Computed values

According to G0W0 with spin-orbit coupling, CsICl$_{2}$ (caesium dichloroiodide) in R$\bar{3}$m has a theoretical band gap E$_{g}$ of 4.65 eV.
At the r²SCAN level, cubic rubidium cadmium trifluoride shows a theoretical band gap E$_{g}$ of 3.89 eV.
At the HSE06 level, Ba5O4(O2) in I4mm shows a theoretical band gap E$_{g}$ of 3.27 eV.
In experiments on NaAsSe2 (Pc), the band gap is 1.75 eV (powder, optical absorption edge). According to DD-RSH-CAM with spin-orbit coupling, NaAsSe$_{2}$ in Pm has a theoretical band gap E$_{g}$ of 0.63 eV.